Simulation summary

MACE-MPA-0 (machine-learned potential) gives ordered CdS$_{0.25}$Se$_{0.25}$Te$_{0.5}$ [#6] a lowest zone-center optical phonon frequency (negative if imaginary) of 29.09 cm-1. DFT-LDA gives Sr$_{2}$HfPbO$_{6}$ [#225] a conduction-band effective mass of 0.33 m0. r2SCAN meta-GGA gives ordered In$_{0.5}$Al$_{0.5}$N [#115] a relative energy vs. the P$\bar{6}$m2 polymorph of -318.4 meV/atom. DFT (PBEsol) predicts that GaAlO$_{3}$ [#221] has a V/N of 9.6 A^3/atom. SevenNet-0 (machine-learned potential) predicts that ordered Ta$_{0.25}$Nb$_{0.75}$O$_{2}$ [#47] ((010) in-plane biaxial strain of +1%) has a strain energy per atom of 3.386 meV/atom and a mean in-plane normal stress in the tension-positive convention of 4.353 GPa. PET-MAD-S 1.6 (machine-learned potential) gives W$_{3}$Ti$_{2}$ [#12] a lowest zone-center optical phonon frequency (negative if imaginary) of 106.8 cm-1. DFT (PBEsol) predicts that cubic perovskite strontium ferrate(IV) [#221] (AFM, alternating (110) planes) has a density of states N(E) averaged over approximately E$_{F}$ ± 0.4 eV of 0.306 states/eV per atom, a highest spin magnetic moment among all atomic sites of 2.884 μ_B and an energy relative to the ferromagnetically initialized state of 182.8 meV per Fe atom. Measurements on SrFeO3 (cubic perovskite, Pm-3m) find an ordered moment of 2.7 μB (for Fe, spiral order, near-stoichiometric oxygen). AM05 gives B1 sodium bromide ((001) in-plane biaxial strain of -2.4%) (remark: without LO-TO splitting) a highest-frequency Γ mode without LO–TO splitting of 150 cm-1. As measured, NaBr (Fm-3m) has a highest zone-centre phonon of 135 cm⁻¹ (film, far-infrared transmission).